Q: What does LDA give for InLi (#227)?
A: The volume is 19 Å^3/atom.
Experimentally, InLi (Fd-3m) has a volume of 19.53 Å³/atom (diffraction).

Q: What does SevenNet-l3i5 (machine-learned potential) give for SrBaAs (#139)?
A: The lowest zone-centre optic mode frequency (negative when imaginary) is 15.19 1/cm.

Task: estimate the MS2 result for Zn3HgCdS5 (#160) (-0.8% (0001) biaxial strain).
Answer: calculated smallest direct gap 1.022 eV

Task: estimate the PBEsol result for Cs2S3 (#36) (+2% (010) biaxial strain).
Answer: length of lattice vector a 7.715 Å, unit-cell parameter b 10.74 Å, unit-cell parameter c 8.093 Å, ρ 3.584 g/cm³, mean distance to the closest neighbouring atom 2.607 Å and minimum first-shell distance around S 2.090 Å
Experiment gives Cs2S3 (Cmc21) a = 7.712, b = 10.939, c = 8.111 Å (diffraction, on the paper's own axes). Experiment gives unstrained Cs2S3 (Cmc21) a density of 3.47 g/cm³.

Q: What does optB88-vdW give for Janus SnSSe?
A: The lowest zone-centre optic mode frequency (negative when imaginary) is 131.5 1/cm.

Task: estimate the MACE-MPA-0+D3(BJ) (machine-learned potential) result for Sn2SSe3 (#164) ([1-100] axis strained uniaxially by +2%).
Answer: strain energy Es 2.543 meV/atom and uniaxial stress (tension positive) 1.629 GPa

Task: estimate the PBEsol0 result for TiSnBa2O6 (#123) (constrained to the Pb2SnTiO6 lattice).
Answer: calculated smallest direct gap 4.242 eV

Task: estimate the PBEsol result for NbCrZrN3 (#44) (at 16 gigapascals).
Answer: length of lattice vector a 3.028 Å, unit-cell parameter b 4.321 Å, unit-cell parameter c 9.005 Å, ρ 7.840 g/cm³, mean distance to the closest neighbouring atom 2.084 Å and mean Zr-site bond distance (CN = 6) 2.182 Å

Q: What does PBEsol+SOC give for MgKCsSe2 (#115)?
A: The electron effective mass is 0.29 mₑ.

Q: What does PBEsol give for In3GaSb4 (P3m1) (+3% biaxial strain in the (0001) plane)?
A: The average in-plane stress (tensile positive) is 2.529 GPa.

Q: What does rev-vdW-DF2 give for MoWSe4 (#187)?
A: The volume is 21 Å^3/atom.

Q: What does PBE give for AlGaIn2P4 (#8)?
A: The directional harmonic mean hole mass ⟨1/mh*⟩⁻¹ is 0.197 mₑ.

Task: estimate the PET-OMat-S (machine-learned potential) result for Sn2Si4C3Ge3 (#8) (-1.2% (010) biaxial strain).
Answer: volume 17 Å^3/atom

Q: What does rev-vdW-DF2 give for TiZrHf2S2Se6 (#8)?
A: The volume is 23 Å^3/atom.

Q: What does PBEsol give for zinc-blende CdTe (F-43m) (-1% biaxial strain in the (001) plane)?
A: The ρ is 5.863 g/cm³, the mean distance to the closest neighbouring atom is 2.806 Å, the minimum first-shell distance around Cd is 2.806 Å, the maximum first-shell bond length around cadmium is 2.806 Å and the out-of-plane strain normal to (001) is 1.351 %.
Experimentally, unstrained CdTe (F-43m) has a density of 5.9 g/cm³ (298 K).

Q: What does PBE give for C14 Laves phase Fe2Ti (#194) ([0001] axis strained uniaxially by +3.6%) (remark: doubtful)?
A: The total magnetic moment per atom is 0.9 μ_B/atom.